{"compound": "dhcp La", "space_group": "P63/mmc", "method": "PBE", "La spin moment [μB]": 0.00}
{"compound": "C-type Dy2O3", "method": "RPBE", "lattice parameter a [Å]": 10.763, "expt.": "a = 10.65 Å (D5_3 (bixbyite type), diffraction)"}
{"compound": "orthorhombic HgGdCsSe3", "space_group": "Cmcm, no. 63", "method": "optB88-vdW", "formation energy per atom [eV atom⁻¹]": -1.30}
{"compound": "calciotantite (Ta4CaO11)", "system": "r2SCAN-optimized structure", "method": "G0W0@HSE06", "computed E_g^dir [eV]": 5.97, "expt.": "band gap = 4.4 eV (powder)"}
{"compound": "xenotime TmPO4", "method": "rev-vdW-DF2", "remark": "without LO-TO splitting", "highest optical phonon frequency at Γ [cm-1]": 1035, "expt.": "highest zone-centre phonon = 1065 cm⁻¹ (single crystal, 295 K, polarised Raman scattering)"}
{"compound": "B1 BaO", "method": "PET-OMat (a learned potential that was trained on PBE), at its own relaxed structure and not DFT's", "volume per atom [Å^3/atom]": 22.1}
{"compound": "ilmenite FeTiO3", "space_group": "R-3", "method": "optB88-vdW", "lattice parameter a [Å]": 5.069, "lattice parameter c [Å]": 13.999, "expt.": "a = 5.087, c = 14.042 Å (ilmenite)"}
{"compound": "Be2C", "space_group": "Fm-3m", "method": "AM05", "volume per atom [Å^3/atom]": 6.7, "expt.": "volume = 6.77 Å³/atom (diffraction)"}
{"compound": "rock salt SnTe", "method": "r2SCAN", "lattice parameter a [Å]": 6.372, "expt.": "a = 6.31 Å (rocksalt)"}
{"compound": "Mn3O4", "space_group": "I41/amd", "method": "vdW-DF2", "remark": "without LO-TO splitting", "highest optical phonon frequency at Γ [cm-1]": 569, "expt.": "highest zone-centre phonon = 660 cm⁻¹ (tetragonal spinel, single crystal, 300 K, Raman scattering)"}
{"compound": "cubic LiI", "space_group": "Fm-3m, no. 225", "method": "r2SCAN", "C33 [GPa]": 35.7, "C44 [GPa]": 15.6, "C66 [GPa]": 15.6, "expt.": "C44 = 14.07 GPa (NaCl type, single crystal, 295 K)"}
{"compound": "orthorhombic NbCuK2S4", "space_group": "Fddd, no. 70", "method": "r2SCANh", "lattice parameter a [Å]": 5.554, "length of lattice vector b [Å]": 13.196, "lattice parameter c [Å]": 23.191, "expt.": "a = 5.585, b = 13.132, c = 23.126 Å (diffraction, on the paper's own axes)"}
{"compound": "2H-SnS2", "space_group": "P-3m1, no. 164", "method": "r2SCAN0", "computed E_g^dir [eV]": 3.72, "expt.": "smallest direct gap = 2.88 eV (CdI2 type, single crystal, forbidden direct transitions, optical absorption)"}
{"compound": "cubic Rh3Ce", "space_group": "Pm-3m, no. 221", "method": "PBE+D3", "net magnetic moment μ [μ_B/atom]": 0.00}
{"compound": "monoclinic TaCl4", "space_group": "C2/m, no. 12", "method": "PBEsol", "volume per atom [Å^3/atom]": 26.8, "expt.": "volume = 24.57 Å³/atom (diffraction)"}
{"compound": "α-ThC2", "method": "r2SCAN0", "formation energy per atom [eV atom⁻¹]": -0.40, "expt.": "formation enthalpy = -117.2 kJ/mol, or -0.4049 eV/atom (monoclinic, 298 K)"}